crystal & symmetry & system & theory & remark & result & experiment \\
\hline
Ba$_{4}$CrO$_{12}$Ru$_{2}$Sc & #123 & - & DFT-r2SCAN & - & K$_{0}$ 164 GPa & - \\
Co$_{2}$MnO$_{4}$Zn & #6 & - & r2SCAN+U & - & modulus of elasticity in shear 33 GPa; modulus of elasticity in tension 93 GPa & - \\
Cs4RbAu5 & I4/m & - & DFT-r2SCAN & - & mean atomic volume 47 A^3/atom & - \\
CsFeMoO$_{5}$ & #62 & - & r2SCAN+U & - & modulus of elasticity in shear 11 GPa; modulus of elasticity in tension 27 GPa & - \\
Fe$_{3}$Li$_{5}$O$_{8}$ & #21 & - & r2SCAN+U & - & K$_{0}$ 129 GPa & - \\
(0001) Br$_{2}$C$_{2}$Cd surface & #164 & - & r2SCAN+rVV10 & - & E$_{surf}$ 0.1 J/m² & - \\
F$_{6}$FeMo & #10 & - & r2SCAN+U & the magnetic order is undecided & net magnetization 0.2 μB per atom & - \\
AlAs$_{4}$GaMgSn & #82 & - & DFT-HSE06 & - & calculated band-gap energy 1.4 eV & - \\
Mo$_{3}$Ni$_{2}$O$_{8}$ & #186 & - & DFT-r2SCAN & - & mean atomic volume 11 A^3/atom & - \\
BiCo2GaO5 & P21/c & - & r2SCAN+U+rVV10 & - & largest atom-resolved magnetic moment 2.58 Bohr magnetons; μ_0M_s 0.00 T; energy gain of the FM state over the most stable alternative spin configuration -20.3 meV per magnetic atom & - \\
B$_{6}$C$_{2}$F$_{12}$ & #148 & - & HSE06+D3 & - & calculated E$_{g}$^dir 8.40 eV; density 2.02 g/cc; energy above the lowest-energy combination of other phases 54 meV per atom & - \\
GaNiS$_{2}$ & #24 & double counting: fixed, bands: pbesol, kelvin: 600 & PBEsol+DMFT at 600 K with no U on the anions and a fixed double counting & - & relative DMFT spectral weight of the magnetic ions at the poorer gap edge (taken as 0 for no gap or a gap set by a wide band) 63 % & - \\
BiMnRhSe$_{4}$ & #62 & - & r2SCAN+rVV10 & - & mean atomic volume 22 A^3/atom & - \\
Co$_{3}$V$_{5}$Y & #25 & - & DFT-r2SCAN & - & energy above the lowest-energy combination of other phases 39 meV per atom; density of states at the Fermi level 0.66 per eV per atom & - \\
LiCo3Fe7GeO16 & R3m & - & r2SCAN+U & - & mean atomic volume 11 A^3/atom & - \\
GeO$_{5}$W & #9 & - & r2SCAN+rVV10 & - & mean atomic volume 13 A^3/atom & - \\
NaV4O8 & I-4 & - & r2SCAN+U & - & E$_{f}$ -2.4 eV/atom & - \\
As$_{2}$Cu$_{2}$MnO$_{8}$Zn & #11 & - & r2SCAN+U & - & density 5.21 g/cc; energy above the lowest-energy combination of other phases 66 meV per atom & - \\
Ni$_{4}$SiSr & #62 & - & DFT-r2SCAN & - & E$_{f}$ -0.3 eV/atom & - \\
B$_{2}$Ru$_{5}$ & #194 & - & DFT-r2SCAN & - & density 10.78 g/cc; energy above the lowest-energy combination of other phases 85 meV per atom; crystal binding energy relative to isolated atoms 6.38 eV/atom; density of states at the Fermi level 0.48 per eV per atom & - \\
Fe$_{4}$LiNa$_{3}$O$_{12}$ & #148 & - & DFT-r2SCAN & - & net magnetization 0.0 μB per atom & - \\
Nb$_{4}$Te$_{8}$Ti & #194 & - & r2SCAN+rVV10 & the magnetic order is undecided & largest atom-resolved magnetic moment 0.84 Bohr magnetons; μ_0M_s 0.00 T; Fermi-level spin polarization magnitude 0.00 % & - \\
ordered Zr$_{0.5}$Ti$_{0.5}$O$_{2}$ & #12 & - & DFT-r2SCAN & - & K$_{0}$ 170 GPa & Zr0.5Ti0.5O2 (columbite-type (alpha-PbO2), disordered cations, Pbcn): bulk modulus = 144 GPa (ceramic, 300 K, high-pressure x-ray diffraction) \\
NiTe$_{5}$Ti$_{2}$ & #12 & - & r2SCAN+rVV10 & the magnetic order is undecided & largest atom-resolved magnetic moment 0.46 Bohr magnetons; μ_0M_s 0.01 T; Fermi-level spin polarization magnitude 9 %; energy gain of the FM state over the most stable alternative spin configuration -3 meV per magnetic atom & - \\